When 2H-SiC [P63mc] (started as wurtzite) is calculated with HSEsol, the calculated band gap is 3.09 eV. In experiments on SiC (P63mc), the band gap is 3.33 eV (optical).
When tetragonal BaTiO3 [P4mm] (+1% uniaxial strain along [001]) is calculated with DFT-HSE06, the calculated band gap is 3.31 eV. When BaTiO3 (P4mm) is measured, the band gap is 3.3 eV (n-type).
When an ultrathin sheet of cadmium chloride CdCl2 is calculated with DFT-PBE, the calculated band gap is 3.86 eV.
When monoclinic NaOH [P21/m] (-1% uniaxial strain along [100]) is calculated with GW (G0W0 from PBE), the calculated band gap is 5.66 eV.
When the La-Au-Al compound LaAuAl3 [I4mm, no. 107] is calculated with BLYP, the calculated band gap is 0.00 eV. In experiments on it, the band gap is 0 eV (a metal, no gap).
When ordered MnSe0.5Te0.5 [P-4m2, no. 115] is calculated with DFT-PBE (remark: not the ground state), the calculated band gap is 0.00 eV. Experiment gives MnSe0.5Te0.5 (alloy, P63mc) a band gap of 2.7 eV (film, UV-visible optical transmission).
We ran HSE06@PBE on ordered GaP0.5As0.5 [Pmc2_1, no. 26] (+3.6% uniaxial strain along [010], other dimensions held) and found that its calculated band gap is 1.23 eV. Experiment gives unstrained GaP0.5As0.5 (alloy, F-43m) a band gap of 2.0 eV (300 K).
We ran DFT (LDA) on W3MoS2Se6 [Pm] (+3% uniaxial strain along [010]) and found that its calculated band gap is 0.74 eV.
We ran DFT (LDA) on an ultrathin sheet of tin selenide SnSe2 and found that its calculated band gap is 0.68 eV.
We ran DFT-PBE on the zirconium niobium nitride ZrNbN2 [P4/mmm, no. 123] (+1.2% biaxial strain in the (001) plane) and found that its calculated band gap is 0.00 eV.
When the Li-Ir-Tl compound LiIr2Tl [P6_3/mmc, no. 194] is calculated with DFT-PBEsol, the calculated band gap is 0.00 eV.
We ran HSE06@PBE on the cadmium mercury telluride Cd2HgTe3 [Imm2, no. 44] and found that its calculated band gap is 0.71 eV.